Computed values

## hexagonal indium nitride
GFN1-xTB (tight binding) results
volume per atom: 17.4 A^3/atom
experiment: volume = 15.39 Å³/atom (diffraction)

## magnesium metagermanate ilmenite
PBE+D3(BJ) results
volume per atom: 10.1 A^3/atom
experiment: volume = 9.67 Å³/atom (diffraction)